{"formula": "Ba2 Cu1 O3", "sg": "Immm, orthorhombic", "case": "-1.5% equibiaxial strain in (001)", "xc": "DFT-r2SCAN", "lattice constant a [Å]": 3.744, "unit-cell parameter b [Å]": 4.055, "c [Å]": 13.21, "crystal density [g/cc]": 6.397, "avg. NN distance r_NN [Å]": 2.195, "distance from oxygen to the closest atom in its first coordination shell [Å]": 1.927}
{"formula": "Hg1 Rb2 Te1", "sg": "Fm-3m, cubic", "xc": "PET-OMat-S+D3(BJ) (machine-learned potential)", "atomic volume [Å³/atom]": 38.8}
{"formula": "CaCo2SiSb", "sg": "I4mm", "xc": "DFT-HSE06", "atomic volume [Å³/atom]": 16.8}
{"formula": "Pd2AgGa", "sg": "P4/mmm", "xc": "PET-OMat-S (machine-learned potential)", "B_0 [GPa]": 122}
{"formula": "C1 O1 Zr2", "sg": "P4mm, tetragonal", "xc": "vdW-DF2", "formation enthalpy [eV per atom]": -1.84}
{"formula": "ZnAlB4", "sg": "P6/mmm", "xc": "DFT (LDA)", "mean density of states in a window of roughly ±0.2 eV centred on E_F [states/eV per atom]": 0.136}
{"formula": "BeZn3SeTe3", "sg": "Cm", "xc": "r2SCAN+SOC", "formation enthalpy [eV per atom]": -0.57}
{"formula": "La2 Na1 O6 Ta1", "sg": "P21/c, monoclinic", "case": "uniaxial strain ∥ [100]: +3%, transverse dimensions constant", "xc": "DFT-PBEsol", "static relative permittivity": 34.6}
{"formula": "Al2 As3 Ga2 N1", "sg": "Cm, monoclinic", "xc": "DFT-HSE06", "atomic volume [Å³/atom]": 19.3}
{"formula": "SrAg2Te2", "sg": "P-3m1", "xc": "DFT-PBEsol", "harmonic average of the effective mass of holes over crystal directions [m₀]": 0.185}
{"formula": "Al4 Hf1 V2", "sg": "I4/mmm, tetragonal", "xc": "LAK", "remark": "doubtful: it includes the strain energy of another functional's geometry", "formation enthalpy [eV per atom]": -0.42}
{"formula": "Cs2 O2 S2 W1", "sg": "C2/c, monoclinic", "case": "-2.25% equibiaxial strain in (001)", "xc": "DFT-r2SCAN", "remark": "without LO-TO splitting", "ω_max(Γ) [cm^-1]": 905}
{"formula": "InSe", "sg": "C2/m", "case": "-0.75% biaxial strain in the (100) plane", "xc": "r2SCAN+D3(BJ)", "remark": "doubtful: it relaxed to a cell whose proportions differ from the given one's by over 8%", "computed smallest valence-to-conduction band gap at the same k-point [eV]": 1.644, "expt.": "unstrained InSe (rhombohedral, R3m): smallest direct gap = 1.35 eV"}
{"formula": "Be2Zr", "sg": "P6/mmm", "xc": "DFT (LDA)", "formation enthalpy [eV per atom]": -0.15}
{"formula": "Ca1 La1 Mg2", "sg": "Immm, orthorhombic", "xc": "DFT-PBEsol", "lattice constant a [Å]": 5.550, "unit-cell parameter b [Å]": 5.552, "c [Å]": 7.815, "crystal density [g/cc]": 3.139, "avg. NN distance r_NN [Å]": 3.391, "mean nearest-neighbour (NN) distance of magnesium for a coordination number of 8 [Å]": 3.394}
{"formula": "4H-SnS2", "sg": "P63mc, hexagonal", "case": "[0001], [1-100] shear strain component = +1.8%", "xc": "rVV10", "lowest ω_opt(Γ) (< 0 if imaginary) [cm^-1]": 27.68}
{"formula": "ordered YFe2Si1.5Ge0.5", "sg": "Amm2, orthorhombic", "case": "+2.4% (001) biaxial strain, out-of-plane dimension fixed", "xc": "DFT-r2SCAN", "lowest ω_opt(Γ) (< 0 if imaginary) [cm^-1]": 112.8}
{"formula": "rhombohedral perovskite LaGaO3", "xc": "HISS", "computed bandgap [eV]": 6.77, "expt.": "LaGaO3 (Pnma): band gap = 4.4 eV"}
{"formula": "Bi1 F6 Hg1 Rb1", "sg": "P312, trigonal", "xc": "PET-MAD-S 1.6 (machine-learned potential)", "elastic stiffness constant C44 [GPa]": 8.83, "Poisson's ratio (Voigt–Reuss–Hill average)": 0.375, "aggregate compressional wave velocity V_P [km/s]": 2.467, "polycrystalline shear wave velocity [km/s]": 1.104, "Θ_D (elastic) [K]": 133.8}
{"formula": "pyrite-type PtN2", "case": "+0.75% uniaxial strain parallel to [001]", "xc": "DFT-r2SCAN", "crystal density [g/cc]": 13.15, "avg. NN distance r_NN [Å]": 1.639, "distance from nitrogen to the closest atom in its first coordination shell [Å]": 1.417, "distance from N to its farthest first-shell neighbor [Å]": 1.417, "average transverse strain [%]": -0.083}
{"formula": "Ba2N2Br", "sg": "C2/c", "case": "-2.4% uniaxial strain along [100]", "xc": "DFT-HSE06", "mean density of states in a window of roughly ±0.2 eV centred on E_F [states/eV per atom]": 0.162, "strain energy E_s [meV atom⁻¹]": 2.159, "σ_uniaxial (tensile > 0) [GPa]": -1.127}
{"formula": "F2 H1 K3", "sg": "Immm, orthorhombic", "xc": "SevenNet-0 (machine-learned potential)", "lowest ω_opt(Γ) (< 0 if imaginary) [cm^-1]": 92.52}
{"formula": "ordered ZnTe0.25S0.75", "sg": "P63mc, hexagonal", "xc": "PET-OMat-S (machine-learned potential)", "B_0 [GPa]": 59}
{"formula": "K1 O5 P1 Zr1", "sg": "C2/c, monoclinic", "case": "lattice parameters set to AgZrPO5 values", "xc": "HSE06+BSE", "binding energy of the lowest Q = 0 exciton [eV]": 1.533, "lowest bright exciton energy [eV]": 4.616, "BSE refractive index at 589 nm": 1.882}
{"formula": "Cu1 In1 Pd4", "sg": "P3m1, trigonal", "case": "lattice parameters set to Ag4CuIn values", "xc": "HSEsol", "magnetic moment [μB/atom]": 0.15}
{"formula": "C1 N1 Ti4", "sg": "I-4m2, tetragonal", "xc": "WC", "mean density of states in a window of roughly ±0.2 eV centred on E_F [states/eV per atom]": 0.537}
{"formula": "Ti2InAl", "sg": "P4/mmm", "xc": "WC", "computed bandgap [eV]": 0.00}
{"formula": "Ge2 Mn2 Y1", "sg": "I4/mmm, tetragonal", "xc": "HISS", "mean density of states in a window of roughly ±0.2 eV centred on E_F [states/eV per atom]": 0.216, "spin polarisation of the electronic states near the Fermi level [%]": -26.97, "maximum site-projected spin moment [μ_B]": 4.273, "expt.": "ordered moment = 2.95 μB (for Mn)"}
{"formula": "Co1 Ni5 Ru4", "sg": "P2/m, monoclinic", "xc": "MACE-MPA-0 (machine-learned potential)", "B_0 [GPa]": 239}
{"formula": "Ir2 Ti1 Zn1", "sg": "P4/mmm, tetragonal", "xc": "DFT-PBEsol", "remark": "doubtful: the cell and its end members may not have kept one structure", "enthalpy of mixing ΔH_mix from the Pm-3m end members TiIr3 and TiZn3 [meV atom⁻¹]": -90.66}
{"formula": "Li3MoS3F3", "sg": "R3", "xc": "DFT-HSE06", "computed smallest valence-to-conduction band gap at the same k-point [eV]": 1.534, "harmonic average of the effective mass of holes over crystal directions [m₀]": 0.409}
{"formula": "Al1 Ga1 Se6 Zn3", "sg": "R3m, rhombohedral", "xc": "DFT-PBEsol", "remark": "without LO-TO splitting", "ω_max(Γ) [cm^-1]": 345}